compound; symmetry; system; functional; remark; result; observed
Rh4Zn3Sb; Im-3m, No. 229; -; r²SCAN; -; "root mean square Fermi velocity 6.13 10⁵ m/s; ħω_p,a 4.17 eV; plasma energy along the b direction 4.17 eV; plasma frequency for light polarized along c 4.17 eV"; -
SrHg2In2; I4/mmm, No. 139; -; r2SCAN+rVV10; -; net magnetic moment μ 0.0 μB/atom; -
Ge2Te3; P1, No. 1; -; r2SCAN+D4; -; "rigidity modulus 7 GPa; Young's modulus of elasticity 18 GPa"; -
LiCaPb; P-6m2, No. 187; -; r²SCAN; -; formation energy per atom -0.6 eV atom⁻¹; -
CaMg2As2; P-3m1, No. 164; -; an optimally tuned hybrid with spin-orbit coupling; -; calculated VBM–CBM gap 2.1 eV; -
Ni2GaO4; Fd-3m, No. 227; -; r²SCAN; -; "max. atomic moment 1.33 μ_B; saturation magnetization 0.51 T; absolute DOS spin polarization at E_F 100 %; energy of the lowest non-ferromagnetic order relative to the ferromagnetic state 8 meV per magnetic atom"; -
K2ThS3; C2/m, No. 12; temperature: 600, bands: hse06, doping: 19; r2SCAN's bands fitted to HSE06's (with spin-orbit coupling); -; E_g used (HSE06+SOC, < 0 for band overlap) 3.92 eV; -
(221) L12 VPt3 surface; -; -; r²SCAN; -; electron work function 4.9 eV; -
ordered In0.75Ga0.25N; Cm, No. 8; -; r²SCAN; -; frequency of the softest of the zone-centre optic and cell-doubling modes calculated with r2SCAN 66 cm^-1; -
Ca5Sn2As6; Pbam; -; r2SCAN+rVV10; -; mean atomic volume 25 Å³ per atom; -
GdBiTe3; R3m, No. 160; -; r²SCAN; -; bulk modulus K 22 GPa; -
(130) KTb2CuSe4 surface; Cmcm, No. 63; -; r²SCAN; 4f levels left out; VBM depth below vacuum 4.6 eV; -
MnPtAl; P63/mmc, No. 194; -; r²SCAN; -; "hyperbolic bandwidth 0.00 eV; CIELAB chroma C*_ab 6; CIELAB lightness 79; a* value 0.00; colour coordinate b* 6; minimum plasma energy over polarizations 6.29 eV"; -
zinc-blende ZnTe; -; -; Boltzmann equation in r2SCAN; -; "proportion of κ_L due to wave-like phonon tunnelling at 300 K (Boltzmann equation, r2SCAN) 1.00 %; κ_ph anisotropy ratio (max/min, 300 K, r2SCAN-BTE) 1.00; smallest principal value of the lattice thermal conductivity tensor at 300 K from the Boltzmann transport equation with r²SCAN 18.97 W/(m·K); mean phonon Γ/ω at 300 K (r2SCAN BTE) 1.00 %; r²SCAN-calculated mean κ_ph at 300 K 19.0 W/(m·K)"; thermal conductivity 18 W/(m K) (300 K)
Cd3TeO6; R-3; -; r²SCAN; -; "density 6.89 g/cm3; formation energy with respect to competing phases -60 meV per atom; cohesive energy 3.56 eV atom⁻¹"; -
(01-18) Ac3N2 surface; R-3m, No. 166; -; r²SCAN; -; γ_surf 0.6 J m-2; -
La4ZnTe3; Cmmm; -; r2SCAN+rVV10; -; bulk modulus K 56 GPa; -
Ga2SnTe; I-42d, No. 122; -; r2SCAN+rVV10; -; formation energy per atom -0.2 eV atom⁻¹; -
Ti3NiAl2N; Fd-3m, No. 227; -; r²SCAN; -; "hyperbolic bandwidth 0.00 eV; CIELAB chroma C*_ab 5; CIELAB lightness 74; a* value 5; colour coordinate b* 2; minimum plasma energy over polarizations 1.61 eV"; -
ZrSnO4; P2/c, No. 13; temperature: 300; Boltzmann equation in r2SCAN; -; "r²SCAN-calculated mean κ_ph at 300 K 12.4 W/(m·K); smallest principal value of the lattice thermal conductivity tensor at 300 K from the Boltzmann transport equation with r²SCAN 10.00 W/(m·K); κ_ph anisotropy ratio (max/min, 300 K, r2SCAN-BTE) 1.41; mean phonon Γ/ω at 300 K (r2SCAN BTE) 1.35 %; proportion of κ_L due to wave-like phonon tunnelling at 300 K (Boltzmann equation, r2SCAN) 3.08 %"; -
δ-AuSn; P63/mmc; -; LDA; -; calculated VBM–CBM gap 0.0 eV; band gap 0 eV (B8_1, a metal, no gap)
Er2Mo2Si2C; C2/m, No. 12; -; r²SCAN; -; mean atomic volume 17 Å³ per atom; -
rhombohedral Pr2Ni7; -; -; r²SCAN; "4f moments left out; the magnetic order is undecided"; net magnetic moment μ 0.2 μB/atom; Pr2Ni7 (phase not stated): saturation moment per atom 0.484 μB
Ba4ZnO; Cmcm; (110) surface; r²SCAN; -; electron work function 2.3 eV; -